Calculated properties

Within LAK, cubic CaZrO3 (Pm-3m) is found to have a calculated min. direct gap of 4.38 eV.
1T-VSe2 (P-3m1) was studied in optB88-vdW (remark: the same as without the splitting, since it is a metal in optB88-vdW), where its highest Γ-point phonon frequency including LO-TO splitting equals 323 1/cm.
Within LAK, mullite-type BiMn2O5 is found to have a compression modulus of 138 GPa. Experiment gives BiMn2O5 (Pbam) a bulk modulus of 138 GPa (synchrotron powder XRD in diamond anvil cell).
Within revPBE+D3, LaCoGe3 (I4mm) is found to have a lattice parameter along the a axis of 4.290 Å and a lattice parameter c of 9.778 Å. Experiment gives it a = 4.351, c = 9.872 Å (tetragonal BaNiSn3 type, 300 K, powder X-ray diffraction).
Within PBEsol, Reuss's bound at 300 K, on the crystal relaxed again in that, rock-salt EuO is found to have a compression modulus of 106 GPa. Measurements on it find a bulk modulus of 110 GPa (298 K).
Bi6Cu3S10I (Pnma) was studied in OFR2, where its ΔE_f equals -0.36 eV/atom.
Within RPBE, B1 CeS (remark: in its own antiferromagnetic order) is found to have a total magnetic moment per atom of 0.00 μ_B/atom.
Within B3LYP, Mn3O4 (I41/amd) is found to have a compression modulus of 129 GPa. When Mn3O4 (I41/amd) is measured, the bulk modulus is 132.6 GPa (synchrotron X-ray diffraction to 7.2 GPa).
orthorhombic SiSe2 (Ibam) was studied in r2SCANh, where its ΔE_f equals -0.54 eV/atom. In the lab, it shows a formation enthalpy of -180 kJ/mol (298 K, thermochemical tables).
2H-MoSe2 (P63/mmc) was studied in HSE06+D3, Reuss's bound, as under hydrostatic pressure, where its compression modulus equals 61 GPa. When it is measured, the bulk modulus is 45.7 GPa (2H, high-pressure X-ray diffraction).
Within r2SCAN, corrected for spin-orbit coupling, Bi2CdS4 (C2/m) is found to have a ΔE_f of -0.44 eV/atom.
Within r²SCAN, Co2VGa (Fm-3m) is found to have a total magnetic moment per atom of 0.50 μ_B/atom. Experiment gives it a saturation moment per atom of 0.4825 μB (L2_1 cubic full Heusler, 0 K, vibrating sample magnetometry).